Compound  Space group  Case  Theory  Remark  Result  experiment
Ag2CdGeS3Se  Cm  -  HSE06 hybrid DFT  -  computed electronic band gap 1.41 eV  -
C4H4FN3O  P2_1/c  at 2 GPa  MACE-MPA-0+D3(BJ) (machine-learned potential)  doubtful: it relaxed to a cell whose proportions differ from the given one's by over 8%  average volume per atom 9.1 A^3/atom  C4H4FN3O (P21/c) at ambient pressure: volume = 9.46 Å³/atom (150 K, diffraction)
Y2ZnIn  Fm-3m  -  HSE12  -  computed electronic band gap 0.00 eV  -
ordered RuAs1.5P0.5  Pm  -  PET-OMAD-S (machine-learned potential)  -  lowest zone-centre optic mode frequency (negative when imaginary) 126.2 1/cm  -
Ta4IrZn3  Pmmm  on the lattice of Hf4IrZn3  DFT-LDA  -  computed electronic band gap 0.00 eV  -
Fe6GaGe  P-6m2  -3% biaxial strain in the (0001) plane  DFT (PBEsol)  -  reflectivity R(λ = 589 nm) 62.35 %; n at 589 nm 3.053; n at 193 nm 1.892  -
Ti2Mn2Co2GaAl  P-4m2  -  r2SCAN meta-GGA  doubtful  second-order elastic constant C13 110.7 GPa; second-order elastic constant C33 156.8 GPa; second-order elastic constant C44 100.2 GPa; maximum site-projected spin moment 3.596 Bohr magnetons; orbital moment of the most magnetic element 0.022 Bohr magnetons; isotropic Poisson ratio (VRH) 0.304  -
Cr4Fe  I4/m  -  DFT (PBEsol)  -  enthalpy of formation 0.08 eV atom⁻¹  -
Zr2GeP3  P-4m2  on the lattice of Zr2GeAs3  r2SCAN meta-GGA  -  average DOS within approximately ±0.2 eV of the Fermi level 0.334 states/eV per atom  -
Pt2Ni3  I4/mmm  -  r2SCAN meta-GGA  -  vt (polycrystal) 2.518 km/s; Debye temperature (elastic) 360.4 K  -
Fe3GaCd2  P4/mmm  -  PBEsol+DMFT  -  largest long-lived d-shell local moment in the paramagnetic state 2.318 Bohr magnetons; maximum instantaneous local moment of a d shell 2.559 Bohr magnetons  -
ZnNiPd6  P4/mmm  -  r2SCAN meta-GGA  -  computed electronic band gap 0.00 eV  -
YLiO2  P6_3/mmc  -  HSE06+BSE  -  binding energy of the lowest zero-momentum exciton 0.654 eV; 589 nm refractive index with excitonic contributions included 1.893  -
Sn2HfF8  C2/m  -  DFT-LDA  doubtful: it includes the strain energy of another functional's geometry  enthalpy of formation -3.18 eV atom⁻¹  -
Ni3P  I-4  -1.2% uniaxial strain along [001]  MACE-MPA-0 (machine-learned potential)  -  average volume per atom 10.9 A^3/atom  unstrained Ni3P (I-4): volume = 10.98 Å³/atom (diffraction)
ZnTa2O6  C2  -  PET-MAD-S 1.6 (machine-learned potential)  -  average volume per atom 12.4 A^3/atom  ZnTa2O6 (Pbcn): volume = 11.32 Å³/atom (diffraction)